Simulation summary

wurtzite zinc(II) selenide [P63mc] | HSE06 | volume: 23.2 Å³ per atom [measured: volume 22.39 Å³/atom (diffraction)]
monoclinic Al3InN3Sb [Cm] | PBEsol (remark: doubtful: the cell may not be fully relaxed) | bulk modulus: 72 GPa
tetragonal Mn2LaSr2O7 [I4mm], FM spin arrangement | HSE06 | largest spin moment on one atom: 3.502 μB [measured: Mn2LaSr2O7 (bilayer Ruddlesden-Popper, tetragonal, type-A AFM, I4/mmm): ordered moment 2.63 μB (for Mn, 20 K, single crystal neutron diffraction)]
tetragonal In4AuPd5 [P4/mmm] | SCAN | density of states within about 0.2 eV of the Fermi level: 0.332 states/eV per atom
orthorhombic Co3P2O8 [Cmce] | r2SCAN | density: 4.790 g/cm³ | mean distance to the nearest neighbour: 1.656 Å | lattice constant a: 5.789 Å | lattice constant b: 11.02 Å | lattice constant c: 7.972 Å | mean distance from the Co site to its 6 nearest neighbours: 2.088 Å [measured: Co3P2O8 (monoclinic, P21/c): density 3.8 g/cm³]
rhombohedral Ga4HgP4Te [R3m] | PBEsol | formation energy: -0.27 eV per atom
Ta3Sn [Pm-3n] | PBEsol | formation energy: -0.08 eV per atom
tetragonal Fe9PdPt2 [P4/mmm], [001] axis strained uniaxially by -0.5% | PET-OMat-S (machine-learned potential) | volume: 13.0 Å³ per atom